Simulation summary

| crystal | space group | case | method | remark | result | measured |
|---|---|---|---|---|---|---|
| monoclinic ZnPI | P21/m | - | r²SCAN+D3(BJ) | - | calculated band-gap energy 0.00 eV | - |
| monoclinic ordered SrAs1.5P1.5 | Cm | - | r2SCAN meta-GGA | - | average nearest-neighbor distance around P (CN = 2) 2.336 Å; average nearest-neighbor distance around As (CN = 2) 2.336 Å | - |
| tetragonal GaZnHf4 | P4/mcc | (101) slab, 8.1 Å film | DFT (PBEsol) | - | work function 3.78 eV | - |
| orthorhombic CrCoP2 | Pmc21 | neutral O_i, 32-atom cell | DFT (PBEsol) | - | maximum atomic displacement in the host lattice 0.545 Å | - |
| cubic NiIrNbMg | F-43m | Ag_Ir, 1 in 8 | AM05 | - | electronic density of states near the Fermi level (within about 0.4 eV) 0.831 states/eV per atom | - |
| orthorhombic Ag3Au | Cmcm | (001) slab, 4.7 Å film | BLYP | - | electronic density of states near the Fermi level (within about 0.2 eV) 0.282 states/eV per atom | - |
| Mg2Cd3S4Se | Imm2 | (010) surface, 8.2 Å film | HSE03 | - | calculated E_g (direct) 2.557 eV | - |
| Y6PtZn5 | Cmmm | (010) surface, 7.4 Å film | HSE06 hybrid DFT | - | electronic density of states near the Fermi level (within about 0.2 eV) 0.718 states/eV per atom | - |
| 2H-copper aluminum oxide | P63/mmc | Ti_Al, 1 in 18 | r2SCAN meta-GGA | - | cell spin magnetic moment 1 μ_B; max. atomic spin moment m_s 0.731 μ_B | - |
| Y5InGa2 | I4/mcm | neutral O interstitial, 32-atom cell | r2SCAN meta-GGA | - | electronic density of states near the Fermi level (within about 0.4 eV) 0.730 states/eV per atom | - |
| rhombohedral ScY3Ca4Te8 | R-3m | - | HISS | - | electronic density of states near the Fermi level (within about 0.4 eV) 0.400 states/eV per atom | - |
| monoclinic BiSnSbTe4 | P2/m | - | HSE06 hybrid DFT | - | calculated band-gap energy 0.66 eV | - |
| trigonal Pt3HfSe5Te3 | P3m1 | neutral V_Pt (site 3 of 3), 36-atom cell, from the pure elements | PET-OMat-S (machine-learned potential) | doubtful: it includes the strain energy of another functional's geometry | formation energy 2.62 eV | - |
| Ba3Ge2Si2 | Immm | - | r2SCAN meta-GGA | - | unit cell dimension a 4.193 Å; b-axis length 5.093 Å; c 19.27 Å | - |
| cubic GaCoRuZr | F-43m | neutral Zr_Ga, 32-atom cell, from the pure elements | HSE06 hybrid DFT | doubtful: it includes the strain energy of another functional's geometry | formation energy 1.29 eV | - |
| cubic Rh3Pu | Pm-3m | (111) slab, 4.5 Å film | MACE-MPA-0 (machine-learned potential) | - | surface energy 1.50 J m-2 | - |
| tetragonal Ru2Ge3 | - | Ag_Ru (site 1 of 3), 1 in 16 | SCAN | doubtful: it includes the strain energy of another functional's geometry | substitution energy E_sub 3.52 eV | - |
| Pd6Au3In2Sb | Immm | (001) surface, 12.9 Å film | r2SCAN meta-GGA | - | surface energy 1.18 J m-2 | - |
| orthorhombic CoTiGeSi | Pmn21 | (100) slab, 7.6 Å film | WC | - | work function 4.53 eV | - |
| trigonal Co4Fe3Ge2 | P-3m1 | (0001) slab, 7.4 Å film | DFT (PBEsol) | - | magnetization M 1.54 μB per atom | - |
| orthorhombic ordered In0.25Ga0.5Al0.25P | Pmm2 | neutral Ga_Al, 32-atom cell, from the pure elements | HSE06 hybrid DFT | doubtful: it includes the strain energy of another functional's geometry | formation energy 0.46 eV | - |
| orthorhombic Zn6MgO7 | Imm2 | neutral V_O (site 3 of 4), 28-atom cell | HSE06 hybrid DFT | - | calculated max. energy gap near E_F 2.272 eV; calculated E_LUMO − E_HOMO 2.272 eV | - |
| rhombohedral InVO3 | R3c | - | HSE06 hybrid DFT | doubtful: it includes the strain energy of another functional's geometry | formation enthalpy -2.20 eV/atom | - |
| orthorhombic AgCNS | Pnnm | Te substituting for Ag, 1 in 8 | r2SCAN meta-GGA | - | calculated max. energy gap near E_F 2.004 eV; calculated E_LUMO − E_HOMO 0.317 eV | AgCNS (C2/c): band gap = 3.4 eV (powder, nanostructure, diffuse reflectance) |